Calculated properties

Compound; Space group; System; Method; Result; measured
HfSiC2; P3m1; -; PET-MAD-S 1.6 (machine-learned potential); "elastic modulus C44 52.29 GPa; ν_H 0.286"; -
InMn8Tm3; P63/mmc; -; PBE; "a-axis length 5.287 angstrom; unit-cell edge length c 16.54 angstrom"; -
Ba2ZrSnO6; P4/mmm; -; MACE-MPA-0 (machine-learned potential); lowest zone-center optical phonon frequency (negative if imaginary) 72.81 cm^-1; -
BiIn; P4/nmm; (001) in-plane biaxial strain of +1%; PBE; "a-axis length 5.020 angstrom; unit-cell edge length c 4.947 angstrom; D_calc 8.625 g/cm^3; mean nearest-neighbour distance 3.176 angstrom; shortest center-to-vertex distance in the In coordination polyhedron 3.176 angstrom; maximum distance from In to its first-shell neighbors 3.913 angstrom"; unstrained BiIn (tetragonal P4/nmm): a = 5.01 Å (powder XRD refinement)
HfVO4; Pc; at 4 GPa; PBEsol; "a-axis length 4.861 angstrom; lattice parameter b 4.815 angstrom; unit-cell edge length c 5.258 angstrom; D_calc 7.969 g/cm^3; mean nearest-neighbour distance 1.889 angstrom; ⟨d⟩ from the V site to its 7 NNs 2.094 angstrom"; -
NiMo3Ti2; Cm; -; MACE-MPA-0 (machine-learned potential); ΔE_f 0.07 eV atom⁻¹; -
PtCo3Si4; R3; -; PBE; ΔE_f -0.51 eV atom⁻¹; -
Ga6PNAs3Sb; Cm; +1% biaxial strain in the (010) plane, other dimensions held; PBE; "mean nearest-neighbour distance 2.340 angstrom; shortest center-to-vertex distance in the As coordination polyhedron 2.434 angstrom; maximum distance from As to its first-shell neighbors 2.498 angstrom"; -
CoCuYP2; I-4m2; -4.5% uniaxial deformation along [001]; PBE; mean transverse strain ε_trans 1.550 %; -
Al3NiRu; I4mm; under 2.5 GPa; PW91; electronic density of states near the Fermi level (within about 0.2 eV) 0.316 states/eV per atom; -
ordered AlAs0.25P0.75; P-43m; -; HSE06@PBE; calculated minimum vertical band gap 1.972 eV; -
InAgTe2; R3m; (11-20) in-plane biaxial strain of -0.8%; PET-OMAD-S (machine-learned potential); average volume per atom 26.3 Å³ per atom; unstrained InAgTe2 (I-42d): volume 33.02 Å³/atom (diffraction)
MgLa2Ge3Si3; Amm2; in the unit cell of La2AgGe3Si3; PBEsol; "mean nearest-neighbour distance 2.582 angstrom; ⟨d⟩ from the Mg site to its 5 NNs 2.574 angstrom"; -
PbB2CGe; Ima2; under 3 GPa; revPBE; electronic density of states near the Fermi level (within about 0.2 eV) 0.159 states/eV per atom; -
ordered In0.25Ga0.25Al0.5N; P-6m2; -; PBEsol; average volume per atom 11.6 Å³ per atom; -
double perovskite NbYBa2O6; -; -; MACE-MPA-0 (machine-learned potential); average volume per atom 15.7 Å³ per atom; volume 14.99 Å³/atom (diffraction)